{"compound": "cubic Fe4TiZr", "space_group": "No. 216", "method": "r²SCAN", "remark": "doubtful", "calculated energy band gap [eV]": 0.00}
{"compound": "Li2MgGeTe4", "space_group": "I-4", "system": "+2% biaxial strain in the (001) plane, other dimensions held", "method": "r²SCAN", "calculated energy band gap [eV]": 1.48}
{"compound": "open-framework Si (Si24)", "space_group": "Cmcm", "method": "evGW0@r2SCAN", "calculated energy band gap [eV]": 1.05, "lab value": "band gap = 1.3 eV (open-framework Si24, quasidirect)"}
{"compound": "rhombohedral Pb4Ge3Sn", "space_group": "No. 160", "method": "HSE06", "calculated energy band gap [eV]": 0.00}
{"compound": "tetragonal CuRuZrMg", "space_group": "No. 99", "method": "rSCAN", "calculated energy band gap [eV]": 0.00}
{"compound": "tetragonal CuPtLa2C", "space_group": "No. 123", "system": "on the lattice of La2CoCuC", "method": "HSE06", "calculated energy band gap [eV]": 0.00}
{"compound": "orthorhombic Hf2PbCaO6", "space_group": "No. 44", "system": "+3% biaxial strain in the (100) plane", "method": "MVS", "calculated energy band gap [eV]": 3.63}
{"compound": "Hf2RuCu", "space_group": "Fm-3m", "system": "+1.6% uniaxial strain along [110]", "method": "MS-PBEl", "calculated energy band gap [eV]": 0.00}
{"compound": "MgGd3O", "space_group": "Pm-3m", "method": "N12", "remark": "not the ground state", "calculated energy band gap [eV]": 0.00}
{"compound": "tetragonal MgGeP2", "space_group": "No. 122", "system": "+0.75% shear strain between [100] and [001]", "method": "HSE06", "calculated energy band gap [eV]": 2.10, "lab value": "unstrained MgGeP2 (sphalerite, F-43m): band gap = 2.0 eV"}
{"compound": "trigonal Ga3InN3As", "space_group": "No. 156", "method": "M06-SX", "calculated energy band gap [eV]": 0.00}
{"compound": "orthorhombic Hg4SSeTe2", "space_group": "No. 38", "method": "HSE06", "calculated energy band gap [eV]": 0.00}
{"compound": "tetragonal GaHg2AgSe4", "space_group": "No. 121", "method": "LDA", "calculated energy band gap [eV]": 0.00}
{"compound": "VW2C2N", "space_group": "Amm2", "method": "HISS", "calculated energy band gap [eV]": 0.00}
{"compound": "monoclinic Hf3N4", "space_group": "No. 12", "system": "-2.25% biaxial strain in the (001) plane", "method": "HSE06", "calculated energy band gap [eV]": 1.75, "lab value": "unstrained Hf3N4 (I-43d): band gap = 2.05 eV (soft X-ray absorption and emission spectroscopy)"}
{"compound": "cubic SnV3N", "space_group": "No. 221", "method": "PBEsol+DMFT", "calculated energy band gap [eV]": 0.00}
{"compound": "tetragonal In2AgCa3", "space_group": "No. 123", "method": "HSE06", "calculated energy band gap [eV]": 0.00}
{"compound": "trigonal Al4PAs3", "space_group": "No. 156", "method": "HSE06", "calculated energy band gap [eV]": 2.37}
{"compound": "tetragonal Ti2BiNaO6", "space_group": "No. 99", "method": "r²SCAN", "calculated energy band gap [eV]": 2.83, "lab value": "Bi0.5Na0.5TiO3 (rhombohedral perovskite, R3c): band gap = 3.3 eV"}
{"compound": "trigonal BiTlMgCl6", "space_group": "No. 149", "system": "+2.4% biaxial strain in the (11-20) plane", "method": "RS-DDH", "calculated energy band gap [eV]": 5.59}
{"compound": "BeGaAlTe4", "space_group": "I-4", "system": "+0.8% biaxial strain in the (001) plane", "method": "HISS+SOC", "calculated energy band gap [eV]": 1.75}
{"compound": "orthorhombic AuRb2Cl", "space_group": "No. 63", "method": "WC", "calculated energy band gap [eV]": 0.18}
{"compound": "LiMgPdSn-type AlCoFeTi", "method": "HSE06", "calculated energy band gap [eV]": 1.42}
{"compound": "monoclinic GeSiN2O", "space_group": "No. 8", "system": "+1.5% biaxial strain in the (001) plane, other dimensions held", "method": "PBE0", "calculated energy band gap [eV]": 5.90}